First-principles data

| compound | space group | case | method | remark | result | measured |
|---|---|---|---|---|---|---|
| Mg2BaN2 | #164 | under 6 GPa pressure | r²SCAN0 | - | computed lowest direct band-gap energy E_dir 3.147 eV | - |
| AlGa2ZnIr2Ti3 | #38 | - | DFT (PBEsol) | - | intrinsic resistivity at 300 K 79 μΩ cm | - |
| ZnGa2SiO6 | P-3m1 | on the lattice of ZnGa2GeO6 | r²SCAN+D3(BJ) | - | computed lowest direct band-gap energy E_dir 0.896 eV | - |
| W5NbTa4 | #123 | - | PET-OMAD-S (machine-learned potential) | - | bulk modulus 229 GPa | - |
| Li2PdAl | F-43m | - | DFT (r2SCAN) | - | electron-phonon coupling constant λ 0.383; electron mean free path (EMFP) at 300 K 11.52 nm | - |
| CaIrO3-type MgGeO3 | - | +1% (100) biaxial strain | hybrid DFT (HSE06) | - | computed bandgap 4.6 eV | unstrained MgGeO3 (Pbca): optical gap 5.68 eV (polycrystal, 295 K, diffuse reflectance) |
| BaSr2Ga4O9 | R32 | - | HLE17 | - | computed lowest direct band-gap energy E_dir 2.995 eV | - |
| Sb4S2TeSe3 | #6 | - | HSE06+D3(BJ) | doubtful: it includes the strain energy of another functional's geometry | mixing energy relative to Sb2STe2 and Sb2SSe2 in the R-3m structure 1.398 meV atom⁻¹ | - |